r2SCAN+SOC run on orthorhombic CuMg2Pt3Zn6 (No. 44) finished: mean atomic volume = 15.8 Å³ per atom
HSE06 run on cubic MgO2 (No. 205) finished: theoretical bandgap = 6.56 eV [measured: MgO2 (Pa-3): optical gap = 4.41 eV (nanostructure, UV-Vis absorption)]